Na2In2S3Se (space group C2) was studied in PET-MAD-S 1.6 (machine-learned potential), where its formation energy equals -1.07 eV/atom.
Within HSE12s, Na2PdH4 (space group I4/mmm) is found to have a calculated minimum direct band gap of 3.614 eV.
Within PBEsol, Cd3MoN4 (space group Pmn21, No. 31) (remark: doubtful) is found to have an orientationally averaged effective hole mass (harmonic average) of 1.309 m0.
TiSnPtSe6 (space group P3m1) (+2.4% biaxial strain in the (0001) plane) was studied in optB88-vdW, where its density of states within about 0.2 eV of the Fermi energy equals 0.321 states/eV per atom, its strain energy equals 10.39 meV atom⁻¹ and its half-trace of the in-plane stress tensor (compression negative) equals 2.869 GPa.
Within PBEsol, GeNTi2 (space group P63/mmc, No. 194) is found to have a density of states within about 0.2 eV of the Fermi energy of 0.513 states/eV per atom, a Voigt–Reuss–Hill shear modulus of 97.22 GPa, a VRH-averaged elastic modulus E of 247.4 GPa, a single-crystal elastic constant C11 of 273.6 GPa, a single-crystal elastic constant C12 of 123.6 GPa and a single-crystal elastic constant C13 of 130.9 GPa.
AlGaO4Pb (space group P4/nbm, No. 125) was studied in HSE06, where its calculated band gap equals 3.61 eV.
Mo5Rh2Ta (space group P-4m2, No. 115) was studied in HSE06 (remark: doubtful), where its density of states within about 0.2 eV of the Fermi energy equals 0.903 states/eV per atom.
Measurements on Cu2HgSe4Sn (I-42m) find a volume of 24.25 Å³/atom (diffraction). Within PBEsol, stannite Cu2HgSe4Sn is found to have a cell volume per atom of 24.1 Å³ per atom.
Ga2PSb (space group Cm, No. 8) was studied in PBEsol, where its calculated minimum direct band gap equals 0.339 eV.
Within HISS, AlCdRh2 (space group Fm-3m, No. 225) is found to have a density of states within about 0.2 eV of the Fermi energy of 0.237 states/eV per atom, an avg. Fermi velocity v_F of 9.480 10⁵ m/s, a Voigt–Reuss–Hill shear modulus of 80.62 GPa, a VRH-averaged elastic modulus E of 212.2 GPa, a single-crystal elastic constant C11 of 292.1 GPa and a single-crystal elastic constant C12 of 142.8 GPa.
Experimentally, AsRhS (pyrite type, Pa-3) has a density of 7.22 g/cm³ (298 K, X-ray density). Within r2SCAN, AsRhS (space group Pmn21, No. 31) is found to have a lattice parameter a of 3.661 Å, a lattice parameter b of 4.743 Å, a cell parameter along the c axis of 5.816 Å, a crystallographic density D_x of 6.903 g/cm3, a ⟨d_NN⟩ of 2.338 Å and an average distance between S and its 4 nearest neighbours of 2.396 Å.
PtPd6Cu (space group Fm-3m) was studied in WC, where its formation energy equals -0.05 eV/atom.
Sc2IrCu (space group Fm-3m) (+2.4% biaxial strain in the (110) plane) was studied in r2SCAN, where its calculated band gap equals 0.00 eV.
Bi2Cl2STe (space group P3m1, No. 156) (uniaxial strain ε = -1% along [0001]) was studied in r2SCAN+D3(BJ)-ATM, where its strain energy equals 0.179 meV atom⁻¹ and its longitudinal stress in uniaxial tension (+) or compression (−) equals -0.182 GPa.
Mg2S3Te3Zn4 (space group P3m1, No. 156) was studied in PBEsol, where its cell volume per atom equals 24.7 Å³ per atom.
Within HSE06, rhombohedral bismuth iron oxide ((0001) in-plane biaxial strain of -2%) (remark: doubtful: two programs disagree under PBEsol) is found to have a shortest O nearest-neighbour distance of 1.931 Å.